Computed values

According to PBEsol on HSE06 bands + spin-orbit coupling, ZnGeP2 in #115 (remark: doubtful) has a 300 K electron mobility averaged over x, y and z of 1524 cm² V⁻¹ s⁻¹, a 300 K electron mobility parallel to the basal plane of 1485 cm² V⁻¹ s⁻¹, a c-axis electron mobility at 300 K of 1602 cm² V⁻¹ s⁻¹, a μh (300 K, directional average) of 354.1 cm² V⁻¹ s⁻¹, a hole mobility in the ab plane at 300 K of 343.5 cm² V⁻¹ s⁻¹ and a μh (∥ c, 300 K) of 375.3 cm² V⁻¹ s⁻¹. Experiment gives ZnGeP2 (I-42d) a hole mobility of 20 cm²/(V s) (295 K) and a hole mobility of 20 cm²/(V s) (1e+11 carriers per cm³, 298 K).
According to WC, BaMgZnGa2 in #22 has an atomic volume of 23.1 Å³ per atom.
According to DFT (PBEsol), CdBe4S4Se in #160 has a calculated lowest direct band-gap energy E_dir of 0.852 eV.
At the DD-PBE0 level, BaPdO3 in #182 (on the lattice of CaPdO3) shows a calculated bandgap energy of 3.32 eV.